DFT results

Task: estimate the PBE result for an isolated sheet of SSeW (+0.5% in-plane biaxial strain).
Answer: E_vac − E_VBM 5.4 eV

Task: estimate the PET-MAD-S 1.6 (machine-learned potential) result for Al3P2As (space group P3m1) (remark: without LO-TO splitting).
Answer: maximum zone-center phonon frequency (no LO-TO splitting) 440 1/cm

Task: estimate the LDA result for rutile HfO₂ (biaxial ε_∥ = +1.2%, (001) plane).
Answer: volume per atom 12 Å^3/atom
When unstrained HfO2 (P21/c) is measured, the volume is 11.53 Å³/atom (diffraction).

Q: What does PBE+rVV10L give for NiSi₂Zr (space group Pmn2₁, no. 31)?
A: The DOS within ~0.2 eV of E_F is 0.292 states/eV per atom.

Q: What does PBE give for CdCl₈Cu₆ (space group Fm3̄m, no. 225)?
A: The calculated energy band gap is 0.3 eV.

Task: estimate the WC result for SrHfSb2Se2 (space group P4mm).
Answer: volume per atom 25 Å^3/atom

Task: estimate the AM05 result for cubic perovskite MnO₃Sr (remark: not the ground state; doubtful).
Answer: DOS within ~0.2 eV of E_F 0.352 states/eV per atom and spin polarization ratio near the Fermi energy 97.82 %

Q: What does PBEsol give for HfS₄Sn (space group Pc, no. 7)?
A: The density is 5.935 g/cm³, the ⟨d_NN⟩ is 2.535 Å, the cell length a is 5.956 Å, the unit-cell edge length b is 6.296 Å, the length of lattice vector c is 6.357 Å and the β (conventional cell) is 93.00 degrees.

Task: estimate the CHGNet 0.3.0 (machine-learned potential) result for Co (space group Im-3m).
Answer: volume per atom 11 Å^3/atom
In experiments on Co (Fm-3m), the volume is 11.17 Å³/atom (diffraction).

Task: estimate the PBE result for YNi4B4 (space group P42/nmc).
Answer: cell length a 5.045 Å and length of lattice vector c 7.029 Å

Task: estimate the PBE result for Cd₄Hg₂SSe₅ (space group P3m1, no. 156) (biaxial ε_∥ = -0.8%, (112̄0) plane).
Answer: calculated energy band gap 0.0 eV

Task: estimate the B3LYP result for Hf3S4Se2 (space group P-3m1) (P-3m1 order with 33% unlike pairs).
Answer: calculated minimum direct band gap 2.536 eV

Q: What does PBE give for Na₂Te (space group P6₃/mmc, no. 194) (0.5 GPa)?
A: The volume per atom is 28 Å^3/atom.
In experiments on Na2Te (Fm-3m) at ambient pressure, the volume is 32.60 Å³/atom (diffraction).

Task: estimate the LDA result for ClRb (space group Fm3̄m, no. 225) (at the lattice parameters of KCl).
Answer: electron effective mass m* 0.36 m_e
When unstrained ClRb (rock salt, Fm-3m) is measured, the electron mass is 1.04 m_e (polaron mass).

Q: What does PBEsol give for N₆Sc₅Y (space group P2/m, no. 10)?
A: The volume per atom is 12 Å^3/atom.

Q: What does PBE give for ordered Zr₀.₅Ti₀.₅Ge (space group R3̄m, no. 166) (+0.8% uniaxial deformation along [0001])?
A: The volume per atom is 19 Å^3/atom.